Simulation summary

Compound; Space group; Method; Result; expt.
RbBaAlF6; P3m1; DFT-r2SCAN; electronic contribution to the dielectric constant from r2SCAN 2.28; -
LaBaKI6; P-31c, #163; DFT-r2SCAN; average volume per atom 52.3 Å³ per atom; -
AlPd2NaO6; Cm, #8; r2SCAN+rVV10; formation energy -1.46 eV per atom; -
BiCs3Br6; P21/c, #14; DFT-PBE; "D_calc 3.83 g/cm^3; energy relative to the most stable decomposition products -7 meV atom⁻¹; cohesive energy 2.74 eV per atom"; -
Al2AsTe; R-3m, #166; DFT-HSE06; theoretical min. direct gap 2.32 eV; -
BPO4; P2/c, #13; G₀W₀@r2SCAN; "min. Eg^dir (G0W0, r2SCAN start) 11.10 eV; lowest direct bandgap relative to the fundamental bandgap (one-shot GW from r2SCAN) 0.08 eV"; -
RhCo6; R-3, #148; DFT-r2SCAN; average volume per atom 11.4 Å³ per atom; -
Ni3B2O6 kotoite; -; DFT-HSE06; average volume per atom 9.1 Å³ per atom; volume 9.07 Å³/atom (diffraction)
LuBe2F7; Cmmm; DFT-PBE; theoretical electronic band gap 7.09 eV; -
BeMn3Ta3Si2; P-62m, #189; DFT-r2SCAN; theoretical electronic band gap 0.00 eV; -
MnRbF6; P-1, #2; r2SCAN+U; "decomposition energy per F2 released 0.00 eV per molecule; relative mass loss Δm/m0 for the first F2 release step 7.5 %"; -
FeCo6Cu; Fm-3m; DFT-r2SCAN; net magnetization 1.73 μ_B/atom; -
Zr2CaBa2O7; Cmc21, #36; DFT-r2SCAN; formation energy -3.43 eV per atom; -
Sn2AgLi2; I41/amd, #141; DFT-r2SCAN; "D_calc 5.67 g/cm^3; energy relative to the most stable decomposition products -27 meV atom⁻¹; cohesive energy 2.83 eV per atom; Fermi-level density of states 0.22 per eV per atom"; -
Hg3Ca; P63/mmc, #194; DFT-r2SCAN; net magnetization 0.00 μ_B/atom; -
Li3Ni2RuO6; C2; r2SCAN+U; D_calc 5.22 g/cm^3; -
HgCuLiCl4; I-4, #82; DFT-HSE06; theoretical min. direct gap 2.23 eV; -
Gd2MgSeS3; R-3m; DFT-r2SCAN; net magnetization 0.00 μ_B/atom; -
Rh2Y3As2; R-3m, #166; DFT-PBE; "maximum on-site magnetic moment 0.33 Bohr magnetons; magnetisation μ0M 0.05 T; magnitude of the spin polarization at the Fermi level 29 %; E(lowest non-FM order) − E(FM) 0.0 meV per magnetic atom"; -
ReFeF7; P1, #1; r2SCAN+U; theoretical electronic band gap 1.41 eV; -
Tc3Ta3BP2; P-62m, #189; DFT-r2SCAN; theoretical electronic band gap 0.00 eV; -
RbPrTe4; P4/nbm; DFT-r2SCAN; "energy released on O2 uptake 6.53 eV per molecule; first-step gravimetric O2 capacity 2.2 %"; -
Al2FeMn5; P-4m2, #115; r2SCAN+rVV10; formation energy -0.17 eV per atom; -
Co5La2C3; P4/mbm, #127; DFT-r2SCAN; formation energy -0.10 eV per atom; -